DFT results

[PBEsol] orthorhombic barium metasilicate: static ε_r = 12.5 [measured: static permittivity 11.1 (polycrystal, 92.4% dense, Hakki-Coleman resonator)]